Computed values

formula; space group; functional; remark; theoretical G0W0 band gap [eV]; experiment
TiY4Si2O9F6; Cmcm, orthorhombic; G0W0 from r²SCAN; -; 5.70; -
Tl3LiO2; C2/m, monoclinic; G0W0 from r²SCAN; -; 1.43; -
ZnAlSbTe; R3m; G0W0 from r²SCAN; -; 2.28; -
BaBePO4F; Cc, monoclinic; G0W0 from r²SCAN; -; 9.78; -
CaFe2O4-type La2BaO4; -; G0W0 from r²SCAN; -; 5.02; -
TbSeBr; Pmmn, orthorhombic; G0W0 from r²SCAN; 4f levels left out; 4.03; -
sphalerite-type cadmium telluride; -; G0W0 from r²SCAN; -; 1.78; band gap = 1.51 eV (single crystal, 300 K, optical absorption)
rocksalt barium polonide; -; G0W0 from r²SCAN; -; 2.75; -
Li2C2O2N8·4H2O; P-1, triclinic; G0W0 from r²SCAN; -; 5.92; -
Bi2Se2S; Pnma, orthorhombic; G0W0 from r²SCAN; -; 1.56; -
BiAgOTe; P4/nmm, tetragonal; G0W0 from r²SCAN; -; 0.64; -
ZrSi2O6; C2/c, monoclinic; G0W0 from r²SCAN; -; 8.29; -